Computed values

DFT (PBE) gives cubic AlTi<sub>3</sub> (Fm-3m, no. 225) a density of states N(E) averaged over approximately E<sub>F</sub> ± 0.2 eV of 1.187 states/eV per atom, a mean Fermi velocity ⟨v<sub>F</sub>⟩ of 2.153 10⁵ m/s, a spin polarization ratio near the Fermi energy of -14.86 % and a largest local spin magnetic moment μ<sub>spin</sub> of 0.829 Bohr magnetons. PBE0@PBE predicts that tetragonal PbLa<sub>2</sub>S<sub>4</sub> (I-42d, no. 122) (-2.4% biaxial (110) strain at constant perpendicular cell length) has a computed electronic band gap of 3.85 eV. DFT (PBEsol) predicts that rhombohedral ZrCdO<sub>3</sub> (R3c, no. 161) ((10-10) in-plane biaxial strain of +1%) has a computed electronic band gap of 2.52 eV. PET-MAD-S 1.6 (machine-learned potential) predicts that a nanosheet of InSe (remark: without LO-TO splitting) has a maximum zone-center phonon frequency (no LO-TO splitting) of 230 1/cm. DFT (PBE) predicts that monoclinic Sn<sub>2</sub>GaFe<sub>2</sub>La (P2<sub>1</sub>/m, no. 11) has a V/N of 19.8 Å³/atom. LAK predicts that monoclinic PtHfP<sub>2</sub>Cl<sub>2</sub> (P2/m, no. 10) has a density of states N(E) averaged over approximately E<sub>F</sub> ± 0.2 eV of 0.221 states/eV per atom. DFT (PBEsol) gives orthorhombic Pd<sub>2</sub>PtFe<sub>9</sub> (Cmmm, no. 65) (strained +3.6% in shear between [100] and [010]) a density of states N(E) averaged over approximately E<sub>F</sub> ± 0.4 eV of 1.121 states/eV per atom, a spin polarization ratio near the Fermi energy of -45.46 %, a largest local spin magnetic moment μ<sub>spin</sub> of 2.656 Bohr magnetons, a strain energy E<sub>s</sub> of 0.944 meV/atom and a shear stress τ of 0.567 GPa. LAK predicts that beta-SiC (remark: doubtful: it includes the strain energy of another functional's geometry) has an E<sub>f</sub> of -0.30 eV per atom. In the lab, it shows a formation enthalpy of -62.7 kJ/mol (3C, 298 K). SevenNet-0 (machine-learned potential) gives GeSb2STe3 (Imm2) an E<sub>f</sub> of -0.03 eV per atom. DFT (r2SCAN) gives rock-salt AgCl (Fm-3m) a computed minimum direct band gap of 3.534 eV. As measured, AgCl (Fm-3m) has a smallest direct gap of 5.1 eV (roughly, at an unstated temperature, from the absorption edge). DFT (PBEsol) gives RuCoAl2 (P4/mmm) (+2.25% shear strain between [110] and [001]) (remark: without LO-TO splitting) a maximum zone-center phonon frequency (no LO-TO splitting) of 388 1/cm. PET-OMat-S (machine-learned potential) gives FeSi-type OsSi (P2<sub>1</sub>3, no. 198) a V/N of 13.8 Å³/atom. Experimentally, OsSi (P213) has a volume of 13.22 Å³/atom (diffraction). PET-OMat-S (machine-learned potential) predicts that Hf7CN6 (R-3m) (-2% biaxial strain in the (0001) plane) has a V/N of 11.5 Å³/atom. DFT (PBEsol) predicts that tetragonal AlScO<sub>3</sub> (I4/mcm, no. 140) has a V/N of 9.3 Å³/atom. Experiment gives AlScO3 (Pnma) a volume of 9.30 Å³/atom (283 K, diffraction). DFT (PBEsol) gives W4MoC5 (Cm) (at 10 GPa) a density of states N(E) averaged over approximately E<sub>F</sub> ± 0.2 eV of 0.157 states/eV per atom. r2SCAN+D3(BJ) predicts that trigonal ordered Ga<sub>0.625</sub>Al<sub>0.375</sub>Se (P3m1, no. 156) ((0001) in-plane biaxial strain of -1%) has a lattice parameter along the a axis of 3.712 angstrom, a cell parameter along the c axis of 32.55 angstrom, a density ρ of 4.537 g/cm^3, an average distance from each atom to its closest neighbor of 2.438 angstrom, a shortest Al nearest-neighbour distance of 2.429 angstrom and a maximum first-shell Al–neighbour separation r<sub>max</sub> of 2.483 angstrom. DFT (PBE) predicts that AlAs (Pa-3) has a V/N of 21.7 Å³/atom. In experiments on AlAs (F-43m), the volume is 22.67 Å³/atom (diffraction). MS2 gives hexagonal WTa<sub>2</sub>N<sub>3</sub> (P-62m, no. 189) (remark: doubtful: it includes the strain energy of another functional's geometry) an E<sub>f</sub> of -0.85 eV per atom. PET-OMat-S (machine-learned potential) gives CuPt-ordered In<sub>0.5</sub>Ga<sub>0.5</sub>Sb ((0001) in-plane biaxial strain of -1.5%) a strain energy E<sub>s</sub> of 4.133 meV/atom and a mean in-plane stress (negative in compression) of -1.331 GPa. DFT (PBEsol) gives tetragonal Nb<sub>3</sub>P (I-42m, no. 121) an E<sub>f</sub> of -0.68 eV per atom. WC gives tetragonal InMg<sub>2</sub>SbO<sub>2</sub> (I4/mmm, no. 139) (at 4 GPa) a density of states N(E) averaged over approximately E<sub>F</sub> ± 0.2 eV of 0.178 states/eV per atom. DFT (PBEsol) predicts that cubic SnAgCu<sub>2</sub> (Fm-3m, no. 225) (at the lattice parameters of Cu<sub>2</sub>NiSn) has a density of states N(E) averaged over approximately E<sub>F</sub> ± 0.2 eV of 0.194 states/eV per atom and a mean Fermi velocity ⟨v<sub>F</sub>⟩ of 13.30 10⁵ m/s. PW91 gives orthorhombic Ta<sub>2</sub>O<sub>5</sub> (Pmmn, no. 59) (+3% biaxial (100) strain at constant perpendicular cell length) an average electron effective mass of 0.52 m₀. DFT (PBE) predicts that orthorhombic Co<sub>2</sub>W<sub>2</sub>CS (Pmn2<sub>1</sub>, no. 31) (+3% strain along [010], no Poisson relaxation) has a density of states N(E) averaged over approximately E<sub>F</sub> ± 0.4 eV of 0.660 states/eV per atom, a strain energy E<sub>s</sub> of 10.85 meV/atom and a σ<sub>uniaxial</sub> (tensile > 0) of 9.746 GPa.